First-principles data

DFT-r2SCAN gives a (11-20)-oriented slab of Ce2NAs (~8 Å thick, indexed on the ordered crystal's axes, outermost Ce replaced by Y) (remark: doubtful) a work function of 2.98 eV.
DFT (LDA) gives a (110) slab of β-tin [I41/amd] (film thickness 10.5 Å) a work function of 4.49 eV. When Sn (I41/amd) is measured, the work function is 4.42 eV.
DFT-PBE gives a (110)-oriented slab of NiAl (nickel monoaluminide) (approximately 12 Å thick, with Si on the outermost Al sites) a work function of 4.91 eV.
DFT (LDA) gives Bi on the W site (site 1 of 2) in a sheet of W2MoS6 (doped with 25% bismuth) a work function of 5.75 eV.
DFT-PBEsol predicts that a (001) slab of ZrSi2 (zirconium disilicide) [Fddd] (film thickness 11.2 Å) has a work function of 3.43 eV. As measured, ZrSi2 (Cmcm) has a work function of 3.8 eV (298 K).
DFT-r2SCAN gives a (010) slab of TiPdSi2 [P21/m] (film thickness 7.0 Å) a work function of 4.56 eV.
DFT-PBE predicts that a (110) slab of Mn3Zn2Al [P4/mmm] (film thickness 7.8 Å) has a work function of 4.34 eV.
DFT (LDA) gives an ultrathin sheet of MoSeTe [P21/m] (5-layer-thick film) a work function of 4.94 eV.
DFT-PBEsol gives a (11-20) slab of BaSn5 [P6/mmm] (film thickness 5.3 Å) (remark: doubtful) a work function of 3.50 eV.
DFT-r2SCAN gives a (100) slab of FePd2Ni4 [C2/m] (film thickness 12.7 Å) a work function of 4.54 eV.
DFT (LDA) predicts that the (101) surface of W2B [I4/mcm] (9.0 Å film) has a work function of 4.38 eV.
DFT (LDA) gives the (010) surface of TiSi [Cmmm] (10.2 Å film) a work function of 3.94 eV.
PW91 gives the (100) surface of Ti2NiSn [Ama2] (6.8 Å film) a work function of 3.83 eV.
DFT-PBEsol gives the (110) surface of Au5Ag [C2/m] (10.9 Å film) a work function of 4.96 eV.
AM05 gives a (001)-oriented slab of Au3Ag2 (~7 Å thick ({110} of the parent cubic lattice), outermost Ag replaced by Cd) (remark: doubtful) a work function of 4.00 eV.
DFT-PBEsol gives a (001) slab of rutile tungsten dioxide [P42/mnm] (film thickness 5.4 Å) a work function of 3.98 eV. Measurements on WO2 (P21/c) find a work function of 4.95 eV.
DFT-PBE predicts that the (100) surface of MnVO4 [Cmmm] (12.7 Å film) has a work function of 6.35 eV.
PBE+D3(BJ) predicts that an ultrathin sheet of V2PAsS6 [Cm] (2-layer-thick film) (remark: doubtful) has a work function of 4.98 eV.
DFT-PBE gives the (11-20) surface of ZrSiC2 [P63mc] (5.0 Å film) a work function of 3.52 eV.
vdW-DF2 predicts that a (100) slab of WGeSi [Cmmm] (film thickness 4.7 Å) has a work function of 4.82 eV.
WC predicts that a (110) slab of WAl4 [I4/m] (film thickness 13.9 Å) has a work function of 4.03 eV.
DFT-PBEsol gives a (010) slab of HfZrTiN3 [Imm2] (film thickness 6.7 Å) a work function of 2.48 eV.
DFT-PBE predicts that a (110) slab of RhPt [P4/mmm] (film thickness 7.7 Å) has a work function of 5.43 eV.
DFT (LDA) predicts that the (110) surface of L10 NiPt [P4/mmm] (3.8 Å film) has a work function of 5.43 eV.